Calculated properties

compound  symmetry  system  functional  remark  result  observed
Zr₃Pb₂BaO₉  Amm2  +3% uniaxial strain along [100], other dimensions held  PET-OMAD-S (machine-learned potential)  -  energy difference ΔE with respect to the unstrained lattice 9.826 meV per atom; uniaxial stress σ (positive in tension) 6.918 GPa  -
Y3Si6N11  P4bm  -  TPSS  -  hole conductivity effective mass (directional harmonic mean) 1.540 m_0  -
ordered Zn₀.₅Cd₀.₅Te  P4̄m2  +3.6% biaxial strain in the (001) plane  PET-OMat-S (machine-learned potential)  -  lowest zone-center optical phonon frequency (negative if imaginary) 44.79 cm⁻¹  -
GeO₂  Cc  -  mBJ  -  calculated bandgap 5.97 eV  GeO2 (rutile, P42/mnm): band gap 4.68 eV
MoHfCO  P3m1  -  LDA  -  density ρ 11.47 g/cm^3; mean nearest-neighbour distance 2.196 angstrom; unit-cell parameter a 2.943 angstrom; cell length c 5.838 angstrom; O-site bond length averaged over the 6 nearest neighbours 2.265 angstrom  -
Sn₂CSi  R3m  +1% biaxial strain in the (0001) plane  PBE  -  average DOS within approximately ±0.2 eV of the Fermi level 0.195 states/eV per atom; mean Fermi velocity ⟨v_F⟩ 3.748 10⁵ m/s; energy difference ΔE with respect to the unstrained lattice 1.653 meV per atom; average in-plane stress (σ_xx + σ_yy)/2 (tensile > 0) 1.410 GPa  -
Ba2TiSnO6  Fm-3m  -  PBEsol  -  volume per atom 13.3 Å³ per atom  -
ScGa2N3  Imm2  -  HSE06  -  calculated bandgap 3.68 eV  -
AlCuTa₂  Pmmm  -  revPBE  doubtful: it includes the strain energy of another functional's geometry  formation energy from the elements -0.07 eV/atom  -
LiNO₃  R3̄c  -  LDA  -  c33 90.13 GPa; c44 28.22 GPa  -
ordered Hf₀.₅Ti₀.₅Si  Pmn2₁  +2% uniaxial strain along [100]  PBEsol  -  average DOS within approximately ±0.2 eV of the Fermi level 0.265 states/eV per atom; energy difference ΔE with respect to the unstrained lattice 3.855 meV per atom; uniaxial stress σ (positive in tension) 4.068 GPa  -
Ba3ZrNb2O9  P-3m1  -  MACE-MPA-0 (machine-learned potential)  without LO-TO splitting  highest phonon wavenumber at q = 0 (without LO–TO splitting) 563 cm⁻¹  -
FeNbS2Te2  P-6m2  -  rev-vdW-DF2  -  unit-cell parameter a 3.407 angstrom; cell length c 12.49 angstrom; density ρ 6.189 g/cm^3; mean nearest-neighbour distance 2.559 angstrom  -
ScGe2SbTe5  P3m1  +0.8% uniaxial strain along [1-100]  HSE06  -  calculated bandgap 0.62 eV  -
zinc-blende ZnS  F4̄3m  -2% uniaxial strain along [111]  PBEsol  -  static dielectric constant κ 8.9  unstrained ZnS (F-43m): static permittivity 8.37 (300 K)
zinc-blende MgS  -  -  AM05+SOC  -  calculated bandgap 3.45 eV  -
Chevrel-phase Mo₆NaSe₈  -  -  GFN1-xTB (tight binding)  -  volume per atom 20.2 Å³ per atom  volume 20.66 Å³/atom (300 K, diffraction)
TiPbAg₂O₄  P3̄m1  at 4 GPa  PBEsol  -  average DOS within approximately ±0.2 eV of the Fermi level 0.489 states/eV per atom; spin polarisation of the electronic states near the Fermi level 51.82 %; maximum local spin moment 0.640 μ_B  -
AlTi  P6̄m2  -1% biaxial strain in the (0001) plane  MACE-MPA-0 (machine-learned potential)  -  energy difference ΔE with respect to the unstrained lattice 2.056 meV per atom; average in-plane stress (σ_xx + σ_yy)/2 (tensile > 0) -2.059 GPa  -
WTiCN  P3m1  -3% uniaxial strain along [0001]  PET-OMat-S (machine-learned potential)  -  energy difference ΔE with respect to the unstrained lattice 21.69 meV per atom; uniaxial stress σ (positive in tension) -22.71 GPa  -
GaIn₅N₄As₂  P31m  -  SevenNet-0 (machine-learned potential)  -  G_Hill 23.61 GPa; VRH Young's modulus 64.52 GPa; c11 110.3 GPa; c12 66.91 GPa; c13 58.90 GPa; c33 135.7 GPa  -
NbVCSi  R3m  -  AM05  -  average DOS within approximately ±0.2 eV of the Fermi level 0.932 states/eV per atom; mean Fermi velocity ⟨v_F⟩ 3.391 10⁵ m/s  -
ordered In₀.₇₅Ga₀.₂₅Se  P3m1  +1% biaxial strain in the (0001) plane  PET-OMAD-S+D3(BJ) (machine-learned potential)  -  volume per atom 26.7 Å³ per atom  -
NbWS2Se2  P-6m2  +3% uniaxial strain along [11-20]  GFN1-xTB (tight binding)  -  volume per atom 17.6 Å³ per atom  -
Al4Se3S  P3m1  -  PBEsol+D3  -  hole conductivity effective mass (directional harmonic mean) 0.411 m_0; G_Hill 21.36 GPa; VRH Young's modulus 53.66 GPa; c11 99.59 GPa; c12 28.48 GPa  -
rock-salt BaSe  Fm3̄m  +1.6% biaxial strain in the (001) plane  rev-vdW-DF2  without LO-TO splitting  highest phonon wavenumber at q = 0 (without LO–TO splitting) 114 cm⁻¹  unstrained BaSe (Fm-3m): highest zone-centre phonon 100 cm⁻¹ (infrared reflection TO mode)
VTaCSi  R3m  +2.25% biaxial strain in the (0001) plane  LDA (VWN)  -  average DOS within approximately ±0.2 eV of the Fermi level 0.842 states/eV per atom; mean Fermi velocity ⟨v_F⟩ 3.591 10⁵ m/s  -
Sn₂GePb₅  P3m1  +0.75% uniaxial strain along [0001]  PBEsol  -  average DOS within approximately ±0.4 eV of the Fermi level 0.315 states/eV per atom; energy difference ΔE with respect to the unstrained lattice 0.333 meV per atom; uniaxial stress σ (positive in tension) 0.222 GPa  -
NaKGeF₆  F4̄3m  -1.5% biaxial strain in the (001) plane  PBE  -  energy difference ΔE with respect to the unstrained lattice 1.960 meV per atom; average in-plane stress (σ_xx + σ_yy)/2 (tensile > 0) -1.193 GPa  -
H2CdO2  P-3m1  -1% uniaxial strain along [0001]  MACE-MPA-0+D3(BJ) (machine-learned potential)  without LO-TO splitting  highest phonon wavenumber at q = 0 (without LO–TO splitting) 3714 cm⁻¹  unstrained H2CdO2 (P-3m1): highest zone-centre phonon 3607 cm⁻¹ (powder, infrared absorption)
Sc2AgGeN4  P-6m2  +0.75% shear strain between [0001] and [11-20]  PBE  -  energy difference ΔE with respect to the unstrained lattice 0.147 meV per atom; τ 0.476 GPa  -
Ag₃Pt  Pm3̄m  +2.25% biaxial strain in the (001) plane  PBE  -  calculated bandgap 0.00 eV  -